Computed values

PBEsol predicts that ordered Sc₀.₂₅In₀.₂₅Al₀.₅N (space group P4mm) has a mass density of 5.437 g cm⁻³, an average distance from each atom to its closest neighbor of 2.015 Å, a cell length a of 3.099 Å, a cell length c of 8.581 Å and an average distance from the In site to its 6 nearest neighbors of 2.235 Å.

Stillinger-Weber (force field) gives ordered CdS₀.₅Te₀.₅ (space group P4̄m2) a cell volume per atom of 29.1 Å³ per atom.

HSE03 gives epsilon-iron monosilicide (space group P2₁3) (remark: doubtful: the step to a band edge, which was taken from another method's bands, may not hold here) a calculated direct gap Eg,dir of 1.179 eV. In the lab, it shows a smallest direct gap of 0.07 eV (cubic FeSi (B20), single crystal, 7 K, spectroscopic ellipsometry).

PET-OMAD-S (machine-learned potential) gives N₃Sc₂Y (space group I4/mmm) a G_VRH of 145.6 GPa, a Young's modulus (Voigt–Reuss–Hill average) of 345.1 GPa, a single-crystal elastic constant C11 of 377.8 GPa, a single-crystal elastic constant C12 of 91.12 GPa, a single-crystal elastic constant C13 of 80.43 GPa and a single-crystal elastic constant C33 of 382.9 GPa.